{"formula": "arsenopyrite-type CoSb2", "expt.": "a = 6.508, b = 6.388, c = 6.543 Å (powder, on the paper's own axes), density 8.34 g/cm³ (300 K)", "xc": "DFT (PBEsol)", "lattice constant a [Å]": 6.438, "lattice constant b [Å]": 6.322, "lattice constant c [Å]": 6.478, "density [g/cm³]": 8.564, "mean distance to the nearest neighbour [Å]": 2.501, "β of the conventional cell [°]": 117.2}
{"formula": "A15 V3Si", "sg": "Pm-3n", "case": "Sb substituting for Si, 1 of 8 replaced", "xc": "r2SCAN meta-GGA", "lattice constant a [Å]": 4.713, "mean distance from the doped site to its 12 nearest neighbours [Å]": 2.729, "change in volume per atom [%]": 2.012}